Calculated properties

r²SCAN run on BaNi3P7 (space group Imm2) finished: frequency of the highest optical mode at q = 0 neglecting LO–TO splitting = 491 cm-1, lowest optic-mode frequency ω_opt,min = 44 cm-1, frequency of Ba vibrating in phase with its periodic images = 49 cm-1
r2SCAN+U run on Cu2FeAlO4 (space group Pmn21) finished: frequency of the highest optical mode at q = 0 neglecting LO–TO splitting = 747 cm-1, fraction of the total IR intensity in the strongest line = 20 %, integrated intensity of the strongest infrared band = 900 km/mol per formula unit, volume-normalised total infrared band strength = 49.13 km/mol per Å³, frequency ω of the phonon with the highest infrared intensity = 706 cm-1
r2SCAN+U run on Cu3Ta7O19 (space group P63/mcm) finished: frequency of the highest optical mode at q = 0 neglecting LO–TO splitting = 998 cm-1, fraction of the total IR intensity in the strongest line = 19 %, integrated intensity of the strongest infrared band = 8743 km/mol per formula unit, volume-normalised total infrared band strength = 135.72 km/mol per Å³
r2SCAN+rVV10 run on Li2CdBr4 (space group Cmmm) finished: frequency of the highest optical mode at q = 0 neglecting LO–TO splitting = 307 cm-1, position of the strongest Raman peak between 120 and 400 cm⁻¹ = 152 cm-1, Raman efficiency of the most intense line between 120 and 400 cm⁻¹ = 280.9 10⁻⁹ per cm and steradian, peak area of the strongest Raman mode in the 120–400 cm⁻¹ region normalized to the area of the entire spectrum = 63 %, Raman efficiency summed over all non-longitudinal modes between 120 and 400 cm⁻¹ = 358.5 10⁻⁹ per cm and steradian
r²SCAN run on AlTaO4 (space group Pbcn) finished: frequency of the highest optical mode at q = 0 neglecting LO–TO splitting = 870 cm-1, Raman efficiency of the most intense line between 120 and 400 cm⁻¹ = 11.7 10⁻⁹ per cm and steradian, peak area of the strongest Raman mode in the 120–400 cm⁻¹ region normalized to the area of the entire spectrum = 2 %, Raman efficiency summed over all non-longitudinal modes between 120 and 400 cm⁻¹ = 67.6 10⁻⁹ per cm and steradian
r2SCAN+U run on ErCuO2 (space group R-3m) finished: frequency of the highest optical mode at q = 0 neglecting LO–TO splitting = 677 cm-1, fraction of the total IR intensity in the strongest line = 63 %, integrated intensity of the strongest infrared band = 1307 km/mol per formula unit, volume-normalised total infrared band strength = 35.15 km/mol per Å³, frequency ω of the phonon with the highest infrared intensity = 319 cm-1
r²SCAN run on monoclinic aluminum niobate finished: frequency of the highest optical mode at q = 0 neglecting LO–TO splitting = 935 cm-1, Raman efficiency of the most intense line between 120 and 400 cm⁻¹ = 61.6 10⁻⁹ per cm and steradian, peak area of the strongest Raman mode in the 120–400 cm⁻¹ region normalized to the area of the entire spectrum = 6 %, Raman efficiency summed over all non-longitudinal modes between 120 and 400 cm⁻¹ = 246.5 10⁻⁹ per cm and steradian
r²SCAN run on Tb3YN2 (space group P63/mmc) finished: frequency of the highest optical mode at q = 0 neglecting LO–TO splitting = 441 cm-1, lowest optic-mode frequency ω_opt,min = 21 cm-1, frequency of Y vibrating in phase with its periodic images = 65 cm-1
r2SCAN+U run on K3CuO2 (space group P41212) finished: frequency of the highest optical mode at q = 0 neglecting LO–TO splitting = 625 cm-1, fraction of the total IR intensity in the strongest line = 46 %, integrated intensity of the strongest infrared band = 723 km/mol per formula unit, volume-normalised total infrared band strength = 12.78 km/mol per Å³, frequency ω of the phonon with the highest infrared intensity = 625 cm-1
r²SCAN run on silica (space group Fdd2) finished: frequency of the highest optical mode at q = 0 neglecting LO–TO splitting = 1278 cm-1, fraction of the full-spectrum IR intensity in the strongest line between 770 and 1250 cm⁻¹ = 20 %, integrated molar absorption coefficient of the strongest IR line from 770 to 1250 cm⁻¹ = 519 km/mol per formula unit, total IR intensity per unit volume between 770 and 1250 cm⁻¹ = 55.90 km/mol per Å³, ν of the strongest IR band within 770–1250 cm⁻¹ = 1075 cm-1 [experiment: SiO2 (P42/mnm): highest zone-centre phonon = 966.2 cm⁻¹ (Raman)]
r²SCAN run on calciborite (calcium metaborate) finished: frequency of the highest optical mode at q = 0 neglecting LO–TO splitting = 1454 cm-1, fraction of the full-spectrum IR intensity in the strongest line between 770 and 1250 cm⁻¹ = 17 %, integrated molar absorption coefficient of the strongest IR line from 770 to 1250 cm⁻¹ = 1020 km/mol per formula unit, total IR intensity per unit volume between 770 and 1250 cm⁻¹ = 39.56 km/mol per Å³, ν of the strongest IR band within 770–1250 cm⁻¹ = 777 cm-1
r2SCAN+U run on delafossite YCuO2 (space group R-3m) finished: frequency of the highest optical mode at q = 0 neglecting LO–TO splitting = 667 cm-1, fraction of the total IR intensity in the strongest line = 63 %, integrated intensity of the strongest infrared band = 1444 km/mol per formula unit, volume-normalised total infrared band strength = 37.17 km/mol per Å³, frequency ω of the phonon with the highest infrared intensity = 326 cm-1
r2SCAN+rVV10 run on RuN3Cl2 (space group P-1) finished: frequency of the highest optical mode at q = 0 neglecting LO–TO splitting = 2252 cm-1, Raman efficiency of the most intense line between 120 and 400 cm⁻¹ = 280.2 10⁻⁹ per cm and steradian, peak area of the strongest Raman mode in the 120–400 cm⁻¹ region normalized to the area of the entire spectrum = 7 %, Raman efficiency summed over all non-longitudinal modes between 120 and 400 cm⁻¹ = 1251.2 10⁻⁹ per cm and steradian
r2SCAN+rVV10 run on AgReO4 (space group I41/a) finished: frequency of the highest optical mode at q = 0 neglecting LO–TO splitting = 955 cm-1, position of the strongest Raman peak between 120 and 400 cm⁻¹ = 329 cm-1, Raman efficiency of the most intense line between 120 and 400 cm⁻¹ = 571.5 10⁻⁹ per cm and steradian, peak area of the strongest Raman mode in the 120–400 cm⁻¹ region normalized to the area of the entire spectrum = 10 %, Raman efficiency summed over all non-longitudinal modes between 120 and 400 cm⁻¹ = 1384.3 10⁻⁹ per cm and steradian [experiment: highest zone-centre phonon = 943 cm⁻¹ (powder, Raman)]
r²SCAN run on Sc3C4 (space group P4/mmm) finished: frequency of the highest optical mode at q = 0 neglecting LO–TO splitting = 1610 cm-1, lowest optic-mode frequency ω_opt,min = 140 cm-1, root mean square phonon frequency ω_rms = 532 cm-1
r²SCAN run on Hf3SiO8 (space group I-42m) finished: frequency of the highest optical mode at q = 0 neglecting LO–TO splitting = 856 cm-1, position of the strongest Raman peak between 120 and 400 cm⁻¹ = 364 cm-1, Raman efficiency of the most intense line between 120 and 400 cm⁻¹ = 58.1 10⁻⁹ per cm and steradian, peak area of the strongest Raman mode in the 120–400 cm⁻¹ region normalized to the area of the entire spectrum = 22 %, Raman efficiency summed over all non-longitudinal modes between 120 and 400 cm⁻¹ = 84.1 10⁻⁹ per cm and steradian
r²SCAN run on V2O5 (space group P4/n) finished: frequency of the highest optical mode at q = 0 neglecting LO–TO splitting = 1032 cm-1, position of the strongest Raman peak between 120 and 400 cm⁻¹ = 353 cm-1, Raman efficiency of the most intense line between 120 and 400 cm⁻¹ = 1104.3 10⁻⁹ per cm and steradian, peak area of the strongest Raman mode in the 120–400 cm⁻¹ region normalized to the area of the entire spectrum = 14 %, Raman efficiency summed over all non-longitudinal modes between 120 and 400 cm⁻¹ = 2285.9 10⁻⁹ per cm and steradian [experiment: V2O5 (Pmmn): highest zone-centre phonon = 992 cm⁻¹ (Raman spectroscopy)]
r²SCAN run on CoB (space group Pnma) finished: frequency of the highest optical mode at q = 0 neglecting LO–TO splitting = 735 cm-1, lowest optic-mode frequency ω_opt,min = 202 cm-1, root mean square phonon frequency ω_rms = 450 cm-1
r2SCAN+rVV10 run on K2ThCl6 (space group C2/c) finished: frequency of the highest optical mode at q = 0 neglecting LO–TO splitting = 294 cm-1, Raman shift of the most intense peak = 281 cm-1, dS/dΩ of the strongest Raman line with ω > 50 cm⁻¹ = 93.4 10⁻⁹ per cm and steradian, fraction of the total integrated Raman intensity in the strongest peak = 42 %, Raman efficiency summed over all non-longitudinal modes above 50 cm⁻¹ = 222.8 10⁻⁹ per cm and steradian
r2SCAN+rVV10 run on RuN3F2 (space group C2/m) finished: frequency of the highest optical mode at q = 0 neglecting LO–TO splitting = 2276 cm-1, Raman efficiency of the most intense line between 120 and 400 cm⁻¹ = 1031.9 10⁻⁹ per cm and steradian, peak area of the strongest Raman mode in the 120–400 cm⁻¹ region normalized to the area of the entire spectrum = 20 %, Raman efficiency summed over all non-longitudinal modes between 120 and 400 cm⁻¹ = 1878.8 10⁻⁹ per cm and steradian
r²SCAN run on ferroelectric orthorhombic zirconium dioxide finished: frequency of the highest optical mode at q = 0 neglecting LO–TO splitting = 724 cm-1, Raman efficiency of the most intense line between 120 and 400 cm⁻¹ = 151.9 10⁻⁹ per cm and steradian, peak area of the strongest Raman mode in the 120–400 cm⁻¹ region normalized to the area of the entire spectrum = 16 %, Raman efficiency summed over all non-longitudinal modes between 120 and 400 cm⁻¹ = 635.6 10⁻⁹ per cm and steradian [experiment: ZrO2 (monoclinic, P21/c): highest zone-centre phonon = 757 cm⁻¹ (highest Raman-active mode, Raman spectroscopy)]
r²SCAN run on NaPd3HgPb4 (space group P6/mmm) finished: frequency of the highest optical mode at q = 0 neglecting LO–TO splitting = 201 cm-1, lowest optic-mode frequency ω_opt,min = 28 cm-1, frequency of Na vibrating in phase with its periodic images = 78 cm-1